Computed values

When CdZnO2 (Cm) ((001)-plane biaxial strain: -3%) is calculated with PET-OMat-S+D3(BJ) (machine-learned potential), the volume per atom is 13.9 Å³/atom.
When CdZn5Se3Te3 (P3m1) is calculated with r²SCAN+rVV10, the volume per atom is 26.2 Å³/atom.
When tetragonal GeO2 (at a pressure of 4 GPa) is calculated with rigid-ion Morse (force field), the volume per atom is 9.3 Å³/atom. In the lab, GeO2 (P42/mnm) at ambient pressure shows a volume of 9.26 Å³/atom (diffraction).
When Sr3B2Cr3O12 (P-62m) is calculated with PBE+U, the volume per atom is 12.1 Å³/atom.
We ran MACE-MPA-0 (machine-learned potential) on PbSrTi2O6 (P4mm) and found that its volume per atom is 12.6 Å³/atom.
We ran DFT-r2SCAN on CsNbWO6 (Imma) and found that its volume per atom is 15.6 Å³/atom.
We ran DFT-PBEsol on YCr2B6 (Immm) and found that its volume per atom is 9.0 Å³/atom.
When hexagonal La2O2S (P-3m1) ((11-20)-plane biaxial strain: -1.2%) is calculated with DFT-PBEsol, the volume per atom is 18.9 Å³/atom. In experiments on unstrained La2O2S (P-3m1), the volume is 19.70 Å³/atom (diffraction).
We ran PET-OMAD-S (machine-learned potential) on CaF2 (Fm-3m) (+0.75% uniaxial strain along [110]) and found that its volume per atom is 13.3 Å³/atom. Experiment gives unstrained CaF2 (Fm-3m) a volume of 13.58 Å³/atom (diffraction).
We ran PET-OMat-S (machine-learned potential) on YAlO3 (R-3) (at a pressure of 8 GPa) and found that its volume per atom is 11.0 Å³/atom. When YAlO3 (P63/mmc) at ambient pressure is measured, the volume is 12.34 Å³/atom (diffraction).
When CoCuAl (Pm) (at 2.5 GPa) is calculated with CHGNet 0.3.0 (machine-learned potential), the volume per atom is 12.1 Å³/atom.
When 4H-Ge (P6_3/mmc) ((0001)-plane biaxial strain: -1.5%) is calculated with rSCAN, the volume per atom is 22.4 Å³/atom. Measurements on unstrained Ge (Fd-3m) find a volume of 22.64 Å³/atom (298 K, diffraction).
We ran GFN1-xTB (tight binding) on zinc-blende AlP (F-43m) (+1.5% uniaxial deformation along [001]) and found that its volume per atom is 21.6 Å³/atom.
When Pb4Nb2O9 (P-3m1) (at a pressure of 2 GPa) is calculated with SCAN, the volume per atom is 15.5 Å³/atom.
When LuScSi2O7 (C2) ((001)-plane biaxial strain: +3%) is calculated with MACE-MPA-0 (machine-learned potential), the volume per atom is 12.6 Å³/atom.
We ran DFT-PBE on AgH (P63mc) and found that its volume per atom is 11.6 Å³/atom.
When NaAlSi (P4/nmm) is calculated with DFT-r2SCAN, the volume per atom is 20.7 Å³/atom. Experimentally, NaAlSi (P4/nmm) has a volume of 21.03 Å³/atom (diffraction).
We ran PET-MAD-S 1.6 (machine-learned potential) on Ga2AlP3 (I-4m2) ((001)-plane biaxial strain: -2.4%) and found that its volume per atom is 19.8 Å³/atom.
We ran PBE+U on Ca7MnIr2O12 (R32) and found that its volume per atom is 12.8 Å³/atom.
When LiGaC (F-43m) is calculated with DFT-PBEsol (remark: doubtful), the volume per atom is 10.3 Å³/atom.
We ran DFT-r2SCAN on Al3InN4 (P-43m) (P-43m order) and found that its volume per atom is 11.6 Å³/atom.
We ran DFT-r2SCAN on HgGaSeTe (P4/mmm) and found that its volume per atom is 24.7 Å³/atom.
When TaNbMo2 (P2/m) (+1.2% uniaxial strain along [100]) is calculated with PET-MAD-S 1.6 (machine-learned potential), the volume per atom is 16.8 Å³/atom.
When Cd3Se2Te (Cmc2_1) ((010)-plane biaxial strain: +1%) is calculated with bond-order (force field), the volume per atom is 29.9 Å³/atom.